C4H4O4N2 (P21/c): theory against experiment

Volume
- lab: 10.99 Å³/atom (296 K, diffraction)
- calculated, r2SCAN+rVV10: 9.88 Å³/atom